{"formula": "Zr2BTe", "sg": "R-3m", "xc": "PBEsol", "elastic constant C13 [GPa]": 79.62, "elastic constant C33 [GPa]": 225.6, "elastic constant C44 [GPa]": 93.75, "Drude plasma energy (mean over directions) [eV]": 4.028, "Drude plasma energy (in the basal plane) [eV]": 4.799, "Drude plasma energy (along c) [eV]": 1.614}
{"formula": "Y3Te2Se", "sg": "P-3m1", "xc": "LDA", "density of states within about 0.2 eV of the Fermi level [states/eV per atom]": 0.581}
{"formula": "Ni4W", "sg": "I4/m", "case": "+1.2% [110] uniaxial strain", "xc": "PBEsol", "volume [Å³/atom]": 11, "measured": "unstrained Ni4W (I4/m): volume = 11.67 Å³/atom (diffraction)"}
{"formula": "ScLuGe2O7", "sg": "C2", "xc": "HSE06", "calculated smallest direct gap [eV]": 5.970}
{"formula": "BeBa3N2O", "sg": "P4/mmm", "xc": "HSE06", "volume [Å³/atom]": 21}
{"formula": "CuRu4Nb3", "sg": "I4/mmm", "xc": "PBEsol", "resistivity at 300 K [μΩ cm]": 34}
{"formula": "PbSr4O5", "sg": "I4", "xc": "SevenNet-l3i5 (machine-learned potential)", "elastic constant C44 [GPa]": 40.90, "Poisson's ratio (Hill average)": 0.254, "longitudinal speed of sound in a polycrystal [km/s]": 4.785, "transverse speed of sound in a polycrystal [km/s]": 2.748, "elastic Debye temperature [K]": 347.2}
{"formula": "ZrCoGe", "sg": "P4/nmm", "xc": "r²SCAN+rVV10", "density of states within about 0.2 eV of the Fermi level [states/eV per atom]": 0.755}
{"formula": "Sn2SiGe2", "sg": "R3m", "case": "P = 4 GPa", "xc": "r2SCAN", "change in volume [%]": -5.904}
{"formula": "WHfLi2O6", "sg": "R-3", "xc": "PBEsol", "remark": "without LO-TO splitting", "highest zone-center phonon [cm-1]": 889}
{"formula": "Ga2Ir2Gd", "sg": "I4/mmm", "case": "-1% [001] uniaxial strain", "xc": "PET-OMat-S (machine-learned potential)", "volume [Å³/atom]": 18}
{"formula": "Al2Pd", "sg": "Fm-3m", "case": "under +6.75% shear between [110] and [001]", "xc": "HSE12", "lowest optical phonon at the zone centre (negative if imaginary) [cm⁻¹]": 225.0}